Calculated properties

Compound  Symmetry  System  Theory  Remark  Result  experiment
Ag2Al2Te3Se  C2  -  the study of doping limits (r2SCAN+rVV10, against HSE06's band edges)  -  p-type doping limit above the VBM -0.08 eV; depth of the n-type pinning level below the bottom of the conduction band 0.98 eV  -
Ca5Ge3  I4/mcm  -  r2SCAN  -  modulus of rigidity 30 GPa; Young's modulus E 73 GPa  -
Pb3ZrTi2O9  Pmm2  -  HSE06  -  calculated E_g (direct) 3.62 eV  -
gallium(I) tetrachloroaluminate (GaAlCl4)  P21/c  -  a calculation of effective masses (r2SCAN on HSE06's structure, without spin-orbit coupling)  -  DOS effective mass of electrons m_de 2.62 m0; density of states effective mass of holes m_dh 13.17 m0; mean hole effective mass m_h* 11.27 m0; smallest splitting between the lowest and next conduction bands near the conduction band minimum 0.00 eV; lightest principal electron mass 1.03 m0; effective electron mass m_n* in the direction of largest mass 2.84 m0  -
C40 niobium digermanide  -  -  linear response in PBEsol  -  λ_ep 0.60  electron–phonon coupling constant 0.51 (single crystal, by McMillan's formula, inverted McMillan equation)
Mn4Fe2Ga3  C2/m  -  r2SCAN  -  E_form -0.13 eV atom⁻¹  -
L12 MnPd3  -  (111) face  r2SCAN  -  work function 4.74 eV  -
TiTaN  P3m1  -  r2SCAN, with independent particles  -  film k at 248 nm 2.21; film refractive index at 248 nm 2.20  -
Ba2GeSe  Cmcm  temperature: 300  Boltzmann equation in PET-MAD, on a structure that the potential relaxed and DFT didn't  without scattering by electrons; metallic, and in good metals electrons carry most of the heat; the lattice part leaves out scattering by electrons, so may be too high  average κ_L at room temperature (MLIP, BTE) 2.83 W/m-K; largest principal value of the lattice thermal conductivity tensor at room temperature (machine learning interatomic potential, phonon BTE) 3.58 W/m-K; lowest directional lattice thermal conductivity at room temperature from the Boltzmann transport equation with a machine-learning interatomic potential 1.63 W/m-K; κ_L,max/κ_L,min at room temperature (MLIP, BTE) 2.20; mean phonon thermal conductivity κ_ph at room temperature for isotopically pure material (Boltzmann transport, machine-learned force field) 2.87 W/m-K; κ_ph(300 K) along a from Boltzmann transport with a machine-learned force field 3.58 W/m-K  -
CdSc2O4  Fd-3m  -  r2SCAN  without LO-TO splitting  highest phonon wavenumber at q = 0 (without LO–TO splitting) 639 cm^-1  -
A15 Nb3Ir  -  (110) face  r2SCAN  -  surface energy σ 2.92 J/m²  -
Y5Ge3  P63/mcm  (10-11) face  r2SCAN  -  surface energy σ 1.35 J/m²  -
CaCu5-type YFe5  P6/mmm  -  r2SCAN  -  magnetic moment 2.02 μB per atom  -
dimagnesium silicide (Mg2Si)  Fm-3m  temperature: 300  Boltzmann equation in the hybrid HSE06  -  average κ_L at room temperature (HSE06, BTE) 11.63 W/m-K; lowest directional lattice thermal conductivity at room temperature from the Boltzmann transport equation with HSE06 11.63 W/m-K; max-to-min anisotropy ratio of the phonon thermal conductivity at room temperature from HSE06 BTE calculations 1.00; mode-averaged relative phonon linewidth ⟨Γ/ω⟩ (HSE06 + BTE, 300 K) 1.50 %; relative weight of the Wigner coherence term in κ_lat at room temperature (BTE with the HSE06 hybrid functional) 1.00 %  thermal conductivity 7.91 W/(m K)
Li4Nb3TeO12  P1  -  r2SCAN  -  √⟨v_F²⟩ 2.93 10⁵ m/s; plasma energy along the a direction 1.78 eV; plasma frequency ω_p along b 1.82 eV; Drude plasma frequency for E ∥ c 1.58 eV  -
BaMo3O10  P21/c  (100) surface  r2SCAN  -  E_vac − E_VBM 7.64 eV  -
chalcopyrite magnesium germanium diarsenide  -  -  G0W0@r2SCAN  -  calculated G0W0 band gap used for the scissor correction of the spectrum 1.77 eV  -
BiAlTeO6  P-31c  -  r2SCAN  -  modulus of rigidity 78 GPa; Young's modulus E 200 GPa  -
AlB2-type tantalum diboride  P6/mmm  -  the Boltzmann equation for a metal (on r2SCAN's electron-phonon coupling, with PBEsol's spin-orbit correction)  -  r2SCAN electron mean free path at room temperature, including any spin-orbit correction 5.3 nm; phonon-limited electrical resistivity at room temperature (r2SCAN, including any spin-orbit correction) 12.86 uOhm cm; line resistivity at 8 nm linewidth and 300 K (square cross-section, r2SCAN with any spin-orbit coupling correction) 19.4 uOhm cm; r2SCAN Drude scattering time τ of electrons at room temperature, including any SOC correction 4.6 fs; ρ_max/ρ_min over crystal directions 1.04; minimum eigenvalue of the electron-phonon resistivity tensor ρ_e-ph at room temperature 12.50 uOhm cm  -
CaCd2Sb2  P-3m1  -  r2SCAN  -  calculated band gap 0.53 eV  -
FeV3(PO4)6  R3  -  r2SCAN+U  -  E_form -2.32 eV atom⁻¹  -
CaCu3Ge2  C2/m  -  r2SCAN  -  magnetic moment 0.00 μB per atom  -
Pt6AuSb  Fm-3m  -  phonons alone in PBEsol, at 300 K  -  300 K mean free path of conduction electrons 4.7 nm  -
CaMnF6  R-3  -  r2SCAN+U  -  D_calc 3.13 g/cm^3; energy relative to competing phases -39 meV atom⁻¹  density 3.07 g/cm³ (LiSbF6 type, powder, X-ray density)
ScGaO3  C2/m  -  r2SCAN  -  ε_elec from r2SCAN 3.85  -
LiPd6In8  R-3  (10-10) face  r2SCAN  -  surface energy σ 0.94 J/m²  -
indium monobismuthide (InBi)  F-43m  -  r2SCAN+rVV10  -  incompressibility 38 GPa  -
ferrous pseudobrookite (FeTi2O5)  -  -  r2SCAN+U, with HSE06's ε∞  -  total (electronic + ionic) dielectric constant 22.8  -
D023-ZrGa3  I4/mmm  -  LDA  -  average volume per atom 16.2 Å^3/atom  -
BaLa2O4  Pnma  -  DD-RSH-CAM with spin-orbit coupling  -  calculated DD-RSH-CAM minimum direct gap minus fundamental gap 0.10 eV  -
RhPt3Sb8  P2/m  -  r2SCAN  -  intrinsic resistivity at 300 K 25.1 uOhm cm  -
Pb4Hf3TeO13  R3m  -  crystal optics for second-harmonic generation (r2SCAN's bands, shifted to HSE06's gap)  -  Δn(1064 nm) 0.012  -